Simulation summary

## AgPS3 [C2/m], (010) surface, 6.7 Å film
GGA-PBEsol results
nearest-neighbor distance averaged over all atoms: 2.100 Å
extent of the slab's atomic coordinates along the surface normal: 6.935 Å
minimum atomic pair distance r_min: 1.981 Å

## BaCu₂Ga(11-20) [R-3m, No. 166], 6.5 Å slab
GGA-PBE results
nearest-neighbor distance averaged over all atoms: 2.678 Å
extent of the slab's atomic coordinates along the surface normal: 4.883 Å
minimum atomic pair distance r_min: 2.457 Å

## ordered Ge₁.₅Si₁.₅N₄ [Pm, No. 6], Al incorporated on the Si sublattice (site 2 of 3), sublattice concentration 1/6
GGA-PBEsol results
substitution energy E_sub: 1.36 eV

## BiNa₃O₄ [I-42m, No. 121]
HSE06@PBE results
computed lowest direct bandgap: 3.182 eV
lab value: BiNa3O4 (monoclinic, P2/c): band gap 2.61 eV (powder)

## sinoite (disilicon dinitride oxide), (010) slab, 8.2 Å slab
SevenNet-l3i5 (machine-learned potential) results
surface energy σ: 2.08 J/m²

## cuprite (red copper oxide), (111) slab, 5.0 Å slab
SevenNet-0 (machine-learned potential) results
surface energy σ: 0.73 J/m²

## Mg₄N₈Si₃Sn [P-4, No. 81], neutral H interstitial, periodic cell with 32 atoms
GGA-PBE results
net spin magnetic moment per cell: 0.926 μB
maximum atom-resolved spin moment: 0.562 μB

## GeSe₄Tl₂Zn(100) [I-42m, No. 121], 4.0 Å slab
HSE06@PBE results
VBM depth below vacuum: 5.95 eV

## MgO [Fm-3m], neutral Mg vacancy, 54-atom cell
r²SCAN results
mean outward relaxation of the nearest neighbours around the defect: 0.106 Å
largest host-atom relaxation distance: 0.106 Å

## MoS₄Ta [C2/m, No. 12]
PBE+D3(BJ) results
cell volume per atom: 18.0 Å³/atom

## InSbTe₃ [R3m, No. 160], neutral Te-on-In antisite defect, 35-atom supercell, elemental reference states
PET-OMAD-S (machine-learned potential) results
remark: doubtful: it includes the strain energy of another functional's geometry
formation energy E_f: 0.69 eV

## Hf₄N₃ [I4/mmm, No. 139]
GGA-PBEsol results
near-Fermi-level density of states (DOS, window half-width ≈ 0.4 eV): 0.429 states/eV per atom

## carbon(111) [Fd-3m, No. 227], 6.2-Å-thick slab passivated with hydrogen
GGA-PBEsol results
EA: 0.91 eV

## vacancy-ordered double perovskite Cs2SnCl6 [Fm-3m], Te substituting for Sn, 1 in 4
r²SCAN results
lattice parameter along the a axis: 10.50 Å
mean dopant–neighbour distance over the 6 closest atoms: 2.558 Å
change in average atomic volume: 0.522 %

## GeHfO₈SiZr [Pm, No. 6]
GGA-PBEsol results
directional harmonic mean hole mass ⟨1/m_h*⟩⁻¹: 1.800 mₑ

## diboron trioxide [R-3c, No. 167], freestanding sheet, thickness of 3 layers
r²SCAN results
EA: 1.92 eV

## Mg4ZrN4 [P-43m]
B3LYP results
computed widest gap in the density of states around E_F: 4.158 eV
computed E_gap (HOMO-LUMO): 4.158 eV

## A15 Nb₃Pb
r²SCAN results
lattice parameter along the a axis: 5.351 Å
theoretical density: 10.53 g/cm³
nearest-neighbor distance averaged over all atoms: 2.754 Å
average distance from Pb to its 12 nearest neighbors: 2.991 Å
lab value: a = 5.27 Å (Cr3Si type)

## 4H-zinc monosulfide(11-20) [P6₃mc, No. 186], 3.8 Å slab
HSE06@PBE results
computed E_gap: 4.12 eV
lab value: bulk ZnS (4H, P63mc): band gap 3.85 eV

## CaF2 [Fm-3m]
GGA-PBE results
remark: doubtful: it includes the strain energy of another functional's geometry
E_form: -3.96 eV/atom
lab value: formation enthalpy -1220 kJ/mol (298 K)

## CoFeNi₂(110) [P4mm, No. 99], 5.2 Å slab
GGA-PBEsol results
nearest-neighbor distance averaged over all atoms: 2.413 Å
extent of the slab's atomic coordinates along the surface normal: 3.506 Å
minimum atomic pair distance r_min: 2.392 Å

## NiFe, (101) film, about 8 Å thick, with Ru for the outermost Fe
WC results
net magnetization: 1.09 Bohr magnetons per atom

## Nb₂O₆PbSr [Cmmm, No. 65], N incorporated on the O sublattice (2-fold site), sublattice concentration 1/18
GGA-PBE results
near-Fermi-level density of states (DOS, window half-width ≈ 0.4 eV): 0.267 states/eV per atom

## AlAs₃In₂(100) [I-4m2, No. 119], 6.3 Å slab
HSE06@PBE results
computed lowest direct bandgap: 1.358 eV